Simulation summary

crystal, symmetry, case, theory, remark, result, lab value
Sn3GeO8, Pmmm, -0.5% biaxial strain in the (010) plane, HSE06@PBE, -, calculated Eg^dir 2.710 eV, -
Mn3WO6, R-3, -0.5% [11-20] uniaxial strain, r2SCAN, not the ground state, net magnetization 1.50 μ_B/atom, -
W3MoO12, I4mm, -, r2SCAN, doubtful: two programs disagree under PBEsol, reflectance R at λ = 589 nm 24.46 %; n at 589 nm 2.876; optical constant k at λ = 193 nm 0.920, -
Co7Ir, P4/mmm, -, PBEsol+DMFT, -, highest long-lived on-site d-electron moment in the paramagnetic (PM) phase 1.298 Bohr magnetons; instantaneous d-shell moment (maximum over sites) 1.766 Bohr magnetons; quasiparticle mass renormalisation 3.440, -
ThTeF2, Pmmn, -, SCAN, doubtful, me* 2.75 m_0, -
Sr3V2O8, C2, (001) plane strained biaxially by +1.6%, HSE06, -, calculated Eg^dir 5.417 eV, "unstrained Sr3V2O8 (R-3m): band gap = 3.45 eV (powder, 295 K, UV-visible diffuse reflectance)"
Cd2HgMgTe4, Cm, -, r2SCANh, -, calculated Eg^dir 1.413 eV, -
PbZn4Se5, I4/mmm, -, PET-OMat-S (machine-learned potential), -, volume per atom 22.0 Å³ per atom, -
Zr4PSe5, C2/m, -, PBEsol, -, lowest zone-center optical phonon frequency (negative if imaginary) 65.16 cm^-1, -
La2CuSn6, Amm2, -, PET-OMAD-S (machine-learned potential), -, ΔEf -0.51 eV atom⁻¹, -
delafossite LaCuO2, R-3m, +1.5% biaxial strain in the (11-20) plane, r2SCAN0, -, calculated Eg^dir 5.093 eV, -
In8N3As4Bi, P3m1, -, r2SCAN, -, average DOS within approximately ±0.4 eV of the Fermi level 0.147 states/eV per atom, -
In2Ru, P4/mmm, -, PBEsol+DMFT, -, highest long-lived on-site d-electron moment in the paramagnetic (PM) phase 0.093 Bohr magnetons; instantaneous d-shell moment (maximum over sites) 1.455 Bohr magnetons; quasiparticle mass renormalisation 1.137, -
CdBi2S4, R-3m, -, MACE-MPA-0+D3(BJ) (machine-learned potential), -, volume per atom 24.1 Å³ per atom, -
PbCdSn2SeS3, Cm, -, PET-OMat-S (machine-learned potential), -, volume per atom 25.8 Å³ per atom, -
GaTaO4, P1, -, HSE06, -, calculated Eg^dir 4.720 eV, -
Nb2CrAg, P4/mmm, -, PBEsol, -, average DOS within approximately ±0.2 eV of the Fermi level 1.043 states/eV per atom; avg. Fermi velocity vF 2.607 10⁵ m/s, -
FeSiAl, I4mm, -, PET-OMat-S (machine-learned potential), without LO-TO splitting, highest optical phonon frequency at Γ 480 cm^-1, -
Ag4Zn2SnSiO8, P1, (100) plane strained biaxially by -0.8%, HSE06, -, calculated band gap Eg 1.69 eV, -
Ni2V2O7, C2/c, -, HSE12s, not the ground state, net magnetization 0.36 μ_B/atom, -
LiVRuSi, F-43m, at the lattice parameters of LiTaRuSi, r2SCAN, -, Voigt-Reuss-Hill Poisson ratio ν_VRH 0.249; longitudinal acoustic velocity (polycrystalline average) 6.280 km/s; polycrystalline transverse sound velocity 3.631 km/s; elastic Debye temperature θD 502.4 K, -
Ga2In2B2AsSb5, Pmm2, -, HSE06, -, calculated band gap Eg 0.40 eV, -
Au3InBi, P3m1, (0001) plane strained biaxially by +3%, WC, doubtful, energy relative to the unstrained structure 15.82 meV/atom, -
NiAs-type PtBi, -, -, PBEsol, -, average DOS within approximately ±0.2 eV of the Fermi level 0.468 states/eV per atom; avg. Fermi velocity vF 8.936 10⁵ m/s; Hill-averaged shear modulus GH 34.19 GPa; aggregate Young's modulus Y (VRH) 93.86 GPa; c11 157.2 GPa; c12 108.4 GPa, -
Y3IrAl3SnGe, P-6, -, MACE-MPA-0 (machine-learned potential), -, volume per atom 21.0 Å³ per atom, -
FeCo2S4, C2/m, -, LDA, -, average DOS within approximately ±0.2 eV of the Fermi level 0.673 states/eV per atom; spin polarization ratio near the Fermi energy -10.02 %; largest atomic spin magnetic moment 0.633 Bohr magnetons, -
BeCdPb2As4, I-4, -, HSE06, -, calculated band gap Eg 0.00 eV, -
InGa2, I4/mmm, (001) plane strained biaxially by +2%, PET-OMat-S (machine-learned potential), -, energy relative to the unstrained structure 2.439 meV/atom; avg. in-plane stress (+ = tension) 0.885 GPa, -
V2MnIr9, P4/mmm, -, r2SCAN, not the ground state, bulk modulus B 322 GPa, -
Rh2RuAl4, R3m, (0001) plane strained biaxially by +2%, r2SCAN, -, energy relative to the unstrained structure 10.91 meV/atom; avg. in-plane stress (+ = tension) 5.824 GPa, -
AuCN, P6mm, -, LDA, doubtful, hole conductivity effective mass (directional harmonic mean) 2.260 m_0, -
spinel CdGa2O4, Fd-3m, at 4 GPa, HSE06, -, volume per atom 11.3 Å³ per atom, -